Calculated properties

## rhombohedral ZrTa3N4 [R-3m, No. 166], 2 GPa
DFT-LDA results
average DOS within approximately ±0.2 eV of the Fermi level: 0.413 states/eV per atom

## orthorhombic In4PAs2Sb [Aem2, No. 39]
DFT (PBE) results
energy relative to the ordered Pmm2 structure: 4.062 meV atom⁻¹

## tetragonal Cd2Zn3O5 [I-4m2, No. 119]
DFT (PBEsol) results
cell parameter a: 3.342 Å
c: 24.10 Å
crystallographic density D_x: 6.181 g/cm^3
average nearest-neighbor distance ⟨d_NN⟩: 2.043 Å

## α-quartz SiO2 [P3_221, No. 154], 4.5 GPa
DFT-LDA results
low-frequency dielectric constant: 5.0
experiment: SiO2 (quartz, P3121) at ambient pressure: static permittivity = 4.5 (approximate)

## hexagonal AlN [P6_3/mmc, No. 194], NiAs-type starting geometry
rSCAN results
volume: 8.4 Å^3/atom
experiment: AlN (P63mc): volume = 10.43 Å³/atom (diffraction)

## hexagonal AlCu [P6_3/mmc, No. 194], lattice parameters set to SnCu values
DFT (PBE) results
average DOS within approximately ±0.2 eV of the Fermi level: 0.533 states/eV per atom
average Fermi velocity: 8.734 10⁵ m/s
Drude plasma energy ħω_p averaged over directions: 8.258 eV
unscreened plasma energy in the basal plane: 8.359 eV
direction-averaged ρλ: 7.340 10⁻¹⁶ Ω m²
in-plane ρ_0 × λ (⊥ c): 7.515 10⁻¹⁶ Ω m²

## cubic RuSi [F-43m, No. 216]
AM05 results
ΔH_f: 0.39 eV/atom
experiment: RuSi (phase not stated): formation enthalpy = -67 kJ/mol (298 K)

## GeBiSbTe4, 2D slab
DFT (PBE) results
CBM depth below vacuum: 4.18 eV

## orthorhombic Pd2Au2In3Sn [Amm2, No. 38], +2.4% [001] uniaxial strain
WC results
theoretical VBM–CBM gap: 0.00 eV

## trigonal MgCdZn2S4 [P3m1, No. 156], P3m1 ordering, 30% unlike pairs
WC results
remark: doubtful: it includes the strain energy of another functional's geometry
E_rel (reference: P3m1 ordering, 20% unlike pairs): 2.774 meV atom⁻¹

## rhombohedral TiSiCSn [R3m, No. 160]
r2SCAN+rVV10 results
total magnetic moment per atom: 0.13 μB per atom

## cubic Co2VSi [Fm-3m, No. 225]
r2SCAN meta-GGA results
average DOS within approximately ±0.2 eV of the Fermi level: 0.618 states/eV per atom
average Fermi velocity: 2.518 10⁵ m/s
spin polarization around the Fermi energy: 99.72 %
highest spin magnetic moment among all atomic sites: 1.201 μ_B

## orthorhombic Li2PbMoSe4 [Pmm2, No. 25], 2 GPa
DFT (PBEsol) results
total magnetic moment per atom: 0.16 μB per atom

## Cu3Au-type PtCu3
r2SCAN meta-GGA results
average DOS within approximately ±0.2 eV of the Fermi level: 0.413 states/eV per atom
VRH shear modulus G: 59.29 GPa
VRH Young's modulus: 160.9 GPa
second-order elastic constant C11: 234.6 GPa
second-order elastic constant C12: 164.5 GPa
second-order elastic constant C44: 84.34 GPa

## rhombohedral Ti2HfTa2Si5 [R3m, No. 160]
PBE+SOC results
average DOS within approximately ±0.2 eV of the Fermi level: 0.570 states/eV per atom

## 2H-SiC [P6_3mc, No. 186]
PW91 results
relative energy vs. the R3m polymorph: 4.68 meV atom⁻¹

## wurtzite BN, -3% [11-20] uniaxial strain, lateral dimensions fixed
GW (G0W0@PBE) results
theoretical VBM–CBM gap: 6.42 eV
experiment: unstrained BN (hexagonal, P63/mmc): band gap = 6.4 eV (approximate)

## cubic perovskite BaMoO3 [Pm-3m], -1% biaxial strain in the (110) plane
TPSS results
remark: doubtful: the k-mesh, or the interpolation on it, may be too coarse
average DOS within approximately ±0.2 eV of the Fermi level: 0.365 states/eV per atom

## orthorhombic WHfO4 [Cmmm, No. 65], (001)-plane biaxial strain: -2.4%
DFT (PBE) results
volume: 12.0 Å^3/atom

## Sc2CH2 [I-4m2]
PBE0 results
theoretical direct band gap: 3.086 eV

## AuGaNI [R3m]
vdW-DF results
volume: 23.9 Å^3/atom

## orthorhombic LaInO3 [Pnma, No. 62], -0.75% [010] uniaxial strain
MACE-MPA-0 (machine-learned potential) results
energy difference ΔE with respect to the unstrained lattice: 0.332 meV atom⁻¹
σ (uniaxial, tension positive): -0.994 GPa

## MnCoNi2 [F-43m]
DFT (PBE) results
volume: 11.5 Å^3/atom

## 3R-LaCuO2
PBE+D3(BJ) results
lowest q = 0 optical phonon frequency ν_opt (minus sign if imaginary): 108.6 cm⁻¹

## cubic CsPbBr3 [Pm-3m, No. 221]
rSCAN results
theoretical direct band gap: 2.145 eV

## Ta3AlC2 [P63/mmc], -1.5% uniaxial strain along [0001]
DFT (PBEsol) results
average DOS within approximately ±0.4 eV of the Fermi level: 0.213 states/eV per atom
energy difference ΔE with respect to the unstrained lattice: 3.257 meV atom⁻¹
σ (uniaxial, tension positive): -5.130 GPa

## hexagonal BeLu2P2S [P-6m2, No. 187]
DFT (PBE) results
lowest q = 0 optical phonon frequency ν_opt (minus sign if imaginary): 12.41 cm⁻¹

## CoBr2, sheet, -1.5% biaxial strain in its plane
DFT (PBEsol) results
average nearest-neighbor distance ⟨d_NN⟩: 2.516 Å
thickness between the outermost atoms: 2.894 Å
minimum distance from Br to its nearest neighbors: 2.516 Å
longest Br bond length in the first coordination shell: 2.516 Å

## In3GaP3Sb [Pmm2], +3.38% shear strain between [001] and [100]
PET-OMat-S (machine-learned potential) results
energy difference ΔE with respect to the unstrained lattice: 3.556 meV atom⁻¹
shear stress: 1.256 GPa

## rhombohedral Zn2AsBr [R3m, No. 160]
PBE+D3 results
remark: without LO-TO splitting
top zone-centre optical mode: 265 cm⁻¹

## tetragonal SnGeSi14 [P-42m, No. 111], -4.5% [100] uniaxial strain, lateral dimensions fixed
DFT (PBEsol) results
energy difference ΔE with respect to the unstrained lattice: 19.49 meV atom⁻¹
σ (uniaxial, tension positive): -6.604 GPa

## trigonal In3Ga2AlSb6 [P3m1, No. 156], P3m1 ordering, 0% unlike pairs
MACE-MPA-0 (machine-learned potential) results
volume: 32.9 Å^3/atom